crystal, space group, system, theory, result, measured
Sr2Fe2OS2F2, No. 139, FM spin arrangement, GGA-PBE, DOS within ~0.2 eV of EF 0.359 states/eV per atom; max. atomic spin moment ms 3.221 μ_B, "Sr2Fe2OS2F2 (I4/mmm): ordered moment 3.3 μB (for Fe, give or take 0.1, taking the structure to be a non-collinear two-k one, at 12 to 20 K, by neutron diffraction, on a powder)"
Al2PAs, No. 160, -2.4% (11-20) biaxial strain, PET-OMAD-S+D3(BJ) (machine-learned potential), "strain energy per atom 11.40 meV per atom; average in-plane normal stress (+ tensile, − compressive) -3.671 GPa", -